Calculated properties

CaRh2 (Fd-3m), at 10 GPa
functional: WC
atomic volume: 16.4 Å^3/atom

LiAgSe (P4/nmm, tetragonal), (001) plane strained biaxially by -1%
functional: PBE+D3(BJ)
atomic volume: 17.2 Å^3/atom

TiMoN2 (P63/mmc), -2% biaxial strain in the (0001) plane
functional: revPBE
theoretical band gap Eg: 0.00 eV

T2-Mo5B2Si, at a pressure of 5 GPa
functional: r2SCAN
unit-cell parameter a: 5.997 angstrom
c: 11.03 angstrom
ρ_calc: 8.864 g/cm³
mean distance to the closest neighbouring atom: 2.284 angstrom
shortest center-to-vertex distance in the Si coordination polyhedron: 2.552 angstrom
first-shell Si bond distance (max.): 2.758 angstrom
measured: Mo5B2Si (T2, tetragonal D8, I4/mcm) at ambient pressure: density = 8.8 g/cm³; Mo5B2Si (tetragonal, I4/mcm) at ambient pressure: a = 5.998, c = 11.027 Å

Ti2Nb3Mo3 (Pmm2, orthorhombic), (010) plane strained biaxially by +2.4%
functional: r2SCAN+rVV10
D(E) averaged from about 0.2 eV below to about 0.2 eV above EF: 1.240 states/eV per atom

Cd3SiO5 (P4/nmm, tetragonal), (001) plane strained biaxially by +1%
functional: PBE+D3
remark: doubtful
hole conductivity effective mass (directional harmonic mean): 1.152 mₑ

Hf3ZrO8 (C2/m), -3% biaxial strain in the (001) plane
functional: GW (G0W0@PBE)
theoretical Eg (direct): 5.605 eV

zinc-blende CuBr, +2% (111) biaxial strain, out-of-plane dimension fixed
functional: r2SCAN
remark: without LO-TO splitting
ω_max(Γ): 114 cm^-1
measured: unstrained CuBr (F-43m): highest zone-centre phonon = 138 cm⁻¹ (single crystal, 80 K, Raman)